## tetragonal Ca1 Rh5 Ti4 in P4/mmm, no. 123
r²SCAN results
transport spin polarization (negative if minority spins dominate): 0.00 %
smallest unscreened plasma frequency for any polarisation direction: 1.53 eV
largest principal value of the plasma frequency tensor: 3.52 eV
resistivity–mean free path product: 16.5 10⁻¹⁶ Ω m²
resistivity × electron MFP, best axis: 12.1 10⁻¹⁶ Ω m²
resistivity × electron MFP, worst axis: 57.5 10⁻¹⁶ Ω m²

## cubic W2 Zr1 in Fd-3m, no. 227
PBEsol results
modulus of elasticity in shear: 89 GPa
elastic modulus: 236 GPa

## tetragonal In2 S2 Se1 in I41/amd, no. 141, non-spin-polarized
r²SCAN results
volume per atom: 25.6 Å3/atom

## tetragonal Hf1 Si1 Te1 in P4/nmm, no. 129
r2SCAN+D4 results
volume per atom: 22.4 Å3/atom
experiment: volume 21.84 Å³/atom (diffraction)

## monoclinic Lu1 O9 Ta3 in P21/m, no. 11, O interstitial
the study of a defect (r2SCAN, against HSE06's band edges) results
defect formation energy at mid-gap under the most favorable growth conditions: 2.40 eV
interstitial formation energy at mid-gap (elemental reference): 1.30 eV

## orthorhombic Mg1 O5 V2 in Cmcm, no. 63, double counting: following, kelvin: 600
r2SCAN+DMFT at 600 K, paramagnetic results
largest PM-state long-lived site magnetic moment along one axis calculated with DMFT: 1.01 Bohr magnetons
largest equal-time local moment along one axis in DMFT: 1.57 Bohr magnetons

## hexagonal B1 Si3 Zr5 in P63/mcm, no. 193, (11-20) face
r²SCAN results
specific surface energy: 2.02 J m⁻²

## hexagonal C2 Lu3 Tl1 in P63/mmc, no. 194
r²SCAN results
remark: the magnetic order is undecided
largest site-resolved magnetic moment: 0.17 Bohr magnetons
saturation magnetization: 0.10 T
magnitude of the spin polarisation P at the Fermi energy: 49 %
energy advantage of parallel spin alignment over the best alternative arrangement: 0.0 meV per magnetic atom

## La3NiPt in P21/m, (201) surface
r²SCAN results
work function: 2.43 eV

## triclinic Bi1 Cr8 F48 Mg3 in P1, no. 1
r2SCAN+U+rVV10 results
volume per atom: 12.3 Å3/atom

## tetragonal Pt8 Sc1 in I4/mmm, no. 139
r2SCAN+rVV10 results
Wulff shape elongation: 1.03
Wulff shape flatness: 1
fraction of the Wulff shape covered by the predominant {hkl} family: 51 %
average surface energy of the equilibrium crystal shape: 2.25 J m⁻²
5 nm particle formation energy: -0.242 eV/atom
Wulff shape sphericity Ψ: 0.95

## tetragonal Al1 Nd1 Pt2 Si1 in P4/nmm, no. 129
r²SCAN results
remark: 4f moments left out
net spin moment: 0.00 μB/atom

## monoclinic Ir1 O4 Y1 in P21/c, no. 14
r²SCAN results
bulk modulus: 154 GPa

## tetragonal Ag8 Se1 in I4/mmm, no. 139
HSE06 results
volume per atom: 18.1 Å3/atom

## ZnSc2S4 in Fd-3m
r²SCAN results
volume per atom: 20.6 Å3/atom

## LiCdInSe3 in Cm
r2SCAN+rVV10 results
ρ: 4.90 g/cm³
decomposition energy ΔEd (compound minus competing phases): 9 meV per atom
energy of cohesion: 3.20 eV/atom

## tetragonal Ag2 Mg1 S4 Si1 in I-42m, no. 121, (001) face
the study of adsorption in HSE06 (starting from r2SCAN's structures) results
Ead of H using HSE06: 1.62 eV

## clinopyroxene CaZnGe2O6 in C2/c, no. 15
a search for surface states (r2SCAN) results
remark: may differ on a face or cut of like energy
calculated extent of unoccupied surface states into the band gap: 0.00 eV
calculated in-gap extent of occupied surface states above the bulk VBM: 0.18 eV
calculated energy range of the band gap covered by surface states: 0.18 eV

## CrB-type ZrPt, (131) face
r²SCAN results
specific surface energy: 1.91 J m⁻²

## trigonal Ba1 Li2 Mg1 O8 P2 in P-3, no. 147, (0001) face
r²SCAN results
specific surface energy: 0.71 J m⁻²

## hexagonal Ca1 Ni2 Zn3 in P6/mmm, no. 191
r²SCAN results
calculated band gap: 0.00 eV

## 2H-LiNbS2, interstitial H atom
r2SCAN+rVV10, against HSE06's band edges results
trap depth of the deepest defect level, relative to the nearest band edge: 0.23 eV
donor ionisation energy (EC − ED): 0.23 eV
ΔE_form(H_i, q = +1) at the VBM: 1.11 eV

## TaFePd6 in P4/mmm
r²SCAN results
volume per atom: 14.8 Å3/atom

## triclinic Ba3 Ga4 O9 in P-1, no. 2, (100) face
the study of adsorption in HSE06 (starting from r2SCAN's structures) results
HSE06 adsorption energy of OH: 1.24 eV